According to HSE06, Ga2Na2GeS6 [Fdd2] has a computed direct gap Eg^dir of 3.86 eV and a computed energy gap including spin-orbit interaction of 3.86 eV. Experimentally, it has a band gap of 3.29 eV (orthorhombic) and a band gap of 3.1 eV.
At the r²SCAN level, AlAuZr2 [Pmmm] shows an avg. Bader vol. (Zr) of 16.1 Å³, an avg. Bader vol. (Au) of 26.6 Å³ and an avg. Bader vol. (Al) of 18.4 Å³.
At the r²SCAN level, BiPd8Sr3 [R3m] shows a spectral reflectance R(λ) at 450 nm of 48 %, a spectral reflectance R(λ) at 550 nm of 51 %, a spectral reflectance R(λ) at 633 nm of 54 % and a spectral reflectance R(λ) at 650 nm of 55 %.
At the r2SCAN+rVV10 level, K2P2S6 [Immm] shows an avg. Bader vol. (K) of 21.8 Å³, an avg. Bader vol. (P) of 10.1 Å³ and an avg. Bader vol. (S) of 31.3 Å³.